CuC6O4N6H4 (C2/m): theory against experiment

### Volume
| source | value | notes |
|---|---|---|
| r²SCAN+rVV10 | 11.68 Å³/atom | calculated |
| lab | 12.13 Å³/atom | 298 K, diffraction |